Benchmark for K3Cr4O12(PO4) (Cc)

Volume
- calculated, r²SCAN: 16.26 Å³/atom
- expt.: 16.47 Å³/atom (diffraction)